When W₂CGe (R3m, No. 160) is calculated with DFT-PBEsol, the volume is 13.1 Å³ per atom.
Measurements on Ta3Sn (Pm-3n) find a volume of 18.36 Å³/atom (diffraction). When Ta₃Sn (P4/mmm, No. 123) is calculated with DFT-PBEsol, the volume is 18.2 Å³ per atom.
We ran DFT (LDA) on Cs₂HgGeSe₄ (I4̄, No. 82) and found that its volume is 31.9 Å³ per atom.
We ran r2SCAN+SOC on ScIrGa₂ (Cmcm, No. 63) (P = 6 GPa) and found that its volume is 16.0 Å³ per atom.
When In₅Ga₂As₇ (I4̄m2, No. 119) is calculated with PET-OMAD-S (machine-learned potential), the volume is 26.6 Å³ per atom.
When Ti₃NiPd₂Ge₃ (Amm2, No. 38) (under uniaxial strain of +4.5% in the [100] direction) is calculated with MACE-MPA-0 (machine-learned potential), the volume is 15.3 Å³ per atom.
When Ba3Ga4O9 (R-3m) is calculated with DFT-r2SCAN, the volume is 12.7 Å³ per atom.
We ran DFT-PBEsol on Ba2LuPO6 (Fm-3m) (-0.8% biaxial strain in the (001) plane) and found that its volume is 12.3 Å³ per atom.
As measured, BeO (P63mc) has a volume of 6.90 Å³/atom (diffraction). We ran DFT-r2SCAN on BeO (P6₃/m, No. 176) and found that its volume is 8.1 Å³ per atom.
When In₂OTe₂ (I4₁md, No. 109) is calculated with DFT-PBEsol, the volume is 38.9 Å³ per atom.
We ran DFT-PBEsol on Al₃Au₄Sn (Im3̄m, No. 229) and found that its volume is 17.7 Å³ per atom.
We ran DFT-r2SCAN on Na₂LaTlI₆ (R3, No. 146) (P = 3 GPa) and found that its volume is 37.3 Å³ per atom.
As measured, SnSe2 (P-3m1) has a volume of 25.74 Å³/atom (diffraction). We ran DFT-PBEsol on SnSe2 (Fdd2) and found that its volume is 33.7 Å³ per atom.
When Cu₂AlGaCl₈ (C2, No. 5) is calculated with DFT-r2SCAN, the volume is 25.0 Å³ per atom.
When AgTi₅ (P6̄m2, No. 187) is calculated with r2SCAN-L, the volume is 17.3 Å³ per atom.
Experiment gives MgAuSn (F-43m) a volume of 21.95 Å³/atom (diffraction). When half-Heusler MgAuSn (F4̄3m, No. 216) is calculated with SevenNet-l3i5 (machine-learned potential), the volume is 23.1 Å³ per atom.